Simulation summary

In experiments on YbPt2 (Fd-3m), a = 7.381 Å (diffraction). We ran DFT-r2SCAN on MgCu2-type YbPt2 and found that its lattice parameter a is 7.576 Å, its D_calc is 17.21 g cm⁻³ and its nearest-neighbor distance averaged over all atoms is 2.832 Å.

We ran DFT-PBEsol on Mn2S3 (R-3c) (at 1.5 GPa) and found that its lattice parameter a is 5.660 Å, its lattice parameter c is 15.42 Å, its D_calc is 4.800 g cm⁻³, its nearest-neighbor distance averaged over all atoms is 2.258 Å, its distance from sulfur to the closest atom in its first coordination shell is 2.258 Å and its distance from sulfur to the furthest atom in its first coordination sphere is 2.295 Å.

We ran DFT-PBEsol on NpIr2Si2 (P4/nmm) (+1.5% axial strain in the [001] direction) (remark: not the ground state) and found that its lattice parameter a is 4.060 Å, its lattice parameter c is 9.959 Å, its D_calc is 13.71 g cm⁻³, its nearest-neighbor distance averaged over all atoms is 2.531 Å, its distance from neptunium to the closest atom in its first coordination shell is 3.083 Å and its distance from neptunium to the furthest atom in its first coordination sphere is 3.264 Å.

We ran DFT-r2SCAN on Sc3SbIn2F14 (Imm2) (at p = 15 GPa) and found that its lattice parameter a is 6.415 Å, its lattice parameter b is 7.960 Å, its lattice parameter c is 10.29 Å, its D_calc is 4.754 g cm⁻³, its nearest-neighbor distance averaged over all atoms is 2.082 Å and its distance from fluorine to the closest atom in its first coordination shell is 1.942 Å.

When ZrRu3N4 (Cmmm) (at p = 3 GPa) is calculated with DFT-r2SCAN, the lattice parameter a is 5.697 Å, the lattice parameter b is 8.723 Å, the lattice parameter c is 3.281 Å, the D_calc is 9.177 g cm⁻³, the nearest-neighbor distance averaged over all atoms is 2.131 Å and the distance from ruthenium to the closest atom in its first coordination shell is 2.078 Å.

We ran DFT-PBEsol on Fe4CoGa5 (P4/mmm) (under biaxial strain of +2% in the (001) plane) and found that its lattice parameter a is 2.908 Å, its lattice parameter c is 13.93 Å, its D_calc is 8.891 g cm⁻³, its nearest-neighbor distance averaged over all atoms is 2.481 Å, its distance from cobalt to the closest atom in its first coordination shell is 2.487 Å and its distance from cobalt to the furthest atom in its first coordination sphere is 2.487 Å.

Experiment gives HgO (Pnma) a = 6.613, b = 5.521, c = 3.522 Å (diffraction, on the paper's own axes) and a density of 11.14 g/cm³ (montroydite, orthorhombic). When montroydite (HgO) (Pnma) is calculated with HSE06+D3, the lattice parameter a is 6.651 Å, the lattice parameter b is 5.715 Å, the lattice parameter c is 3.625 Å, the D_calc is 10.44 g cm⁻³ and the nearest-neighbor distance averaged over all atoms is 2.029 Å.

When Nb3ZnIn2 (P4/mmm) (at p = 3 GPa) is calculated with DFT-r2SCAN, the lattice parameter a is 2.909 Å, the lattice parameter c is 12.66 Å, the D_calc is 8.890 g cm⁻³, the nearest-neighbor distance averaged over all atoms is 2.839 Å, the distance from zinc to the closest atom in its first coordination shell is 2.769 Å and the distance from zinc to the furthest atom in its first coordination sphere is 2.909 Å.

Measurements on Rh (fcc, Fm-3m) find a density of 12.44 g/cm³ (293 K). We ran DFT-r2SCAN on Rh (R-3m) and found that its lattice parameter a is 2.694 Å, its lattice parameter c is 19.77 Å, its D_calc is 12.38 g cm⁻³, its nearest-neighbor distance averaged over all atoms is 2.681 Å, its distance from rhodium to the closest atom in its first coordination shell is 2.681 Å and its distance from rhodium to the furthest atom in its first coordination sphere is 2.711 Å.

We ran DFT-r2SCAN on MnFe3Pd3Ni (Pmm2) and found that its lattice parameter a is 2.723 Å, its lattice parameter b is 3.639 Å, its lattice parameter c is 10.83 Å, its D_calc is 9.287 g cm⁻³, its nearest-neighbor distance averaged over all atoms is 2.617 Å and its distance from nickel to the closest atom in its first coordination shell is 2.593 Å.

We ran r2SCAN+rVV10 on TaSn2PtS8 (P2/m) (under biaxial strain of -1% in the (001) plane) and found that its lattice parameter a is 6.139 Å, its lattice parameter b is 3.550 Å, its lattice parameter c is 11.70 Å, its D_calc is 5.665 g cm⁻³, its nearest-neighbor distance averaged over all atoms is 2.487 Å and its distance from tin to the closest atom in its first coordination shell is 2.536 Å.

We ran rVV10 on C8H2Br4O4 (C2/m) and found that its lattice parameter a is 7.931 Å, its lattice parameter b is 11.54 Å, its lattice parameter c is 6.215 Å, its D_calc is 2.828 g cm⁻³, its nearest-neighbor distance averaged over all atoms is 1.392 Å and its conventional-cell β is 95.95 deg.

We ran DFT-PBEsol on Ho2CN2O2 (P-3m1) (at p = 10 GPa) and found that its lattice parameter a is 3.587 Å, its lattice parameter c is 7.947 Å, its D_calc is 7.536 g cm⁻³, its nearest-neighbor distance averaged over all atoms is 1.761 Å, its distance from nitrogen to the closest atom in its first coordination shell is 1.226 Å and its distance from nitrogen to the furthest atom in its first coordination sphere is 1.226 Å.

When K2CaHfSe4 (P2/m) is calculated with DFT-HSE06, the lattice parameter a is 7.215 Å, the lattice parameter b is 4.073 Å, the lattice parameter c is 7.931 Å, the D_calc is 4.561 g cm⁻³, the nearest-neighbor distance averaged over all atoms is 2.868 Å and the conventional-cell β is 106.8 deg.

When BeCu4S5 (R3m) (under biaxial strain of +1% in the (11-20) plane) is calculated with DFT-r2SCAN, the lattice parameter a is 3.594 Å, the lattice parameter c is 45.60 Å, the D_calc is 4.180 g cm⁻³, the nearest-neighbor distance averaged over all atoms is 2.202 Å, the distance from sulfur to the closest atom in its first coordination shell is 2.131 Å and the distance from sulfur to the furthest atom in its first coordination sphere is 2.302 Å.

We ran DFT-r2SCAN on Hf4CN2 (P-1) and found that its lattice parameter a is 3.222 Å, its lattice parameter b is 5.522 Å, its lattice parameter c is 6.191 Å, its D_calc is 13.19 g cm⁻³ and its nearest-neighbor distance averaged over all atoms is 2.230 Å.

Experimentally, Hf2S (P63/mmc) has a = 3.377, c = 11.851 Å (powder, X-ray diffraction) and a density of 11 g/cm³ (x-ray). We ran DFT-r2SCAN on Hf2S (P6_3/mmc) and found that its lattice parameter a is 3.382 Å, its lattice parameter c is 11.74 Å, its D_calc is 11.11 g cm⁻³, its nearest-neighbor distance averaged over all atoms is 2.627 Å, its distance from hafnium to the closest atom in its first coordination shell is 2.627 Å and its distance from hafnium to the furthest atom in its first coordination sphere is 2.627 Å.

When BiAsTe3 (P21/m) is calculated with DFT-r2SCAN, the lattice parameter a is 7.266 Å, the lattice parameter b is 4.210 Å, the lattice parameter c is 11.29 Å, the D_calc is 6.518 g cm⁻³, the nearest-neighbor distance averaged over all atoms is 2.887 Å and the conventional-cell β is 100.4 deg.

We ran r2SCAN+rVV10 on C4H12F4O2S2Ge2 (P-1) (at p = 4.5 GPa) and found that its lattice parameter a is 4.935 Å, its lattice parameter b is 7.335 Å, its lattice parameter c is 7.128 Å, its D_calc is 2.697 g cm⁻³, its nearest-neighbor distance averaged over all atoms is 1.327 Å and its average distance from the Ge site to its 5 nearest neighbors is 2.207 Å.

When Ta4VW (C2/m) is calculated with DFT-r2SCAN, the lattice parameter a is 10.30 Å, the lattice parameter b is 3.222 Å, the lattice parameter c is 6.451 Å, the D_calc is 15.64 g cm⁻³, the nearest-neighbor distance averaged over all atoms is 2.759 Å and the conventional-cell β is 108.1 deg.

When BN (r-BN, R3m) at ambient pressure is measured, a = 2.504, c = 10.01 Å. When BN (rhombohedral, R3m) at ambient pressure is measured, the density is 2.25 g/cm³. When r-BN (R3m) (at 4.5 GPa) is calculated with r2SCAN+rVV10, the lattice parameter a is 2.491 Å, the lattice parameter c is 9.036 Å, the D_calc is 2.546 g cm⁻³, the nearest-neighbor distance averaged over all atoms is 1.438 Å, the distance from boron to the closest atom in its first coordination shell is 1.438 Å and the distance from boron to the furthest atom in its first coordination sphere is 1.438 Å.

We ran DFT-PBEsol on Y3Ni2MnAl3 (P-62m) and found that its lattice parameter a is 6.917 Å, its lattice parameter c is 3.916 Å, its D_calc is 5.321 g cm⁻³, its nearest-neighbor distance averaged over all atoms is 2.692 Å, its distance from manganese to the closest atom in its first coordination shell is 2.581 Å and its distance from manganese to the furthest atom in its first coordination sphere is 2.896 Å.

We ran DFT-r2SCAN on ordered Sc0.2Al0.8N (Immm) (under biaxial strain of -2.4% in the (001) plane) and found that its lattice parameter a is 2.842 Å, its lattice parameter b is 4.099 Å, its lattice parameter c is 14.74 Å, its D_calc is 4.312 g cm⁻³, its nearest-neighbor distance averaged over all atoms is 1.998 Å and its distance from aluminum to the closest atom in its first coordination shell is 1.970 Å.

We ran DFT-r2SCAN on Ir2InB (Cmcm) and found that its lattice parameter a is 2.924 Å, its lattice parameter b is 13.11 Å, its lattice parameter c is 5.772 Å, its D_calc is 15.31 g cm⁻³, its nearest-neighbor distance averaged over all atoms is 2.363 Å and its distance from indium to the closest atom in its first coordination shell is 2.870 Å.